Simulation summary

When tetragonal BC2Hg2 (space group I4/mmm) is calculated with DFT-r2SCAN, the cell volume per atom is 14 Å³/atom.

When monoclinic Br2I4NaRb2Rh (space group C2/m) (at a pressure of 1 GPa) is calculated with HISS, the calculated direct gap E_g,dir is 2.703 eV.

When tetragonal ordered Cd0.8Zn0.2Se (space group I-4m2) is calculated with PET-OMat-S+D3(BJ) (machine-learned potential), the polycrystalline shear modulus in the Voigt-Reuss-Hill approximation is 16.10 GPa, the polycrystalline Young's modulus (Hill) is 43.78 GPa, the elastic tensor component C11 is 78.06 GPa, the elastic tensor component C12 is 31.08 GPa, the elastic tensor component C13 is 46.13 GPa and the elastic tensor component C33 is 65.72 GPa.

When tetragonal MnRb2S4Sn (space group I-42m) is calculated with r²SCANh, the largest local magnetic moment (spin contribution) is 4.495 μ_B.

When monoclinic GaPrSe2 (space group Pm) is calculated with PBEsol+SOC, the largest local magnetic moment (spin contribution) is 1.891 μ_B and the highest atom-resolved orbital moment m_L in absolute value is 1.669 μ_B.

We ran DFT-r2SCAN on trigonal ordered Zn0.5Hg0.5Te (space group P3m1) ((11-20) plane strained biaxially by -1.5%) (remark: without LO-TO splitting) and found that its top zone-centre optical mode is 188 cm-1.

We ran DFT-PBEsol on TiRh5 (space group Cmmm) (+1% uniaxial strain along [001]) and found that its near-Fermi-level density of states (DOS, window half-width ≈ 0.2 eV) is 1.077 states/eV per atom, its strain-induced change in total energy is 1.177 meV per atom and its σ (uniaxial, tension positive) is 2.733 GPa.

When NiSn (space group P63/mmc) (-1.5% uniaxial strain along [0001]) is calculated with OFR2, the near-Fermi-level density of states (DOS, window half-width ≈ 0.2 eV) is 0.498 states/eV per atom, the average Fermi velocity is 7.327 10⁵ m/s, the strain-induced change in total energy is 1.795 meV per atom and the σ (uniaxial, tension positive) is -2.377 GPa.

We ran PBEsol+SOC on tetragonal AgCoZr4 (space group P4/mmm) and found that its magnetization M is 0.1 μB/atom.

When hexagonal Al2Ti (space group P6_222) is calculated with PET-MAD-S 1.6 (machine-learned potential) (remark: without LO-TO splitting), the top zone-centre optical mode is 364 cm-1.

In the lab, GaAl2N3 (alloy, P63mc) shows a band gap of 4.87 eV (film, optical transmittance and reflectance). We ran M06-SX on GaAl2N3 (space group P63mc) (at 12 GPa) and found that its calculated direct gap E_g,dir is 5.468 eV.

We ran DD-PBE0+SOC on trigonal MgO6Zn5 (space group P3m1) and found that its calculated E_g is 3.5 eV.

When BaCN2 (tetragonal, I4/mcm) is measured, the bulk modulus is 69 GPa (powder, 300 K, high-pressure synchrotron X-ray diffraction in diamond anvil cell). When monoclinic barium cyanamide (space group C2/m) is calculated with DFT-PBEsol, the bulk modulus B_0 is 53 GPa.

We ran GFN1-xTB (tight binding) on GaAl3P3Sb (space group Amm2) and found that its frequency of the lowest Γ-point optical mode (negative values denote imaginary frequencies) is 29.81 cm-1.

When orthorhombic silver gallium selenide (space group Pmn2_1) is calculated with DFT-PBEsol, the near-Fermi-level density of states (DOS, window half-width ≈ 0.2 eV) is 0.065 states/eV per atom and the energy relative to the I-42d phase is 75.35 meV per atom.

Experimentally, unstrained SO3 (P21/c) has a volume of 13.78 Å³/atom (diffraction). We ran SevenNet-l3i5+D3(BJ) (machine-learned potential) on SO3 (space group P21/c) (+1.5% biaxial strain in the (001) plane) and found that its cell volume per atom is 14 Å³/atom.